Computed values

| Compound | Space group | Method | Result | lab value |
|---|---|---|---|---|
| L12 ScPt3 | - | r²SCAN | mean force-constant self-term for Sc 142 N/m; mean force-constant self-term for Pt 179 N/m | - |
| YbPb | P4/mmm | r²SCAN | ΔHf -0.64 eV atom⁻¹ | formation enthalpy -116.9 kJ/mol (298 K, Knudsen effusion mass spectrometry) |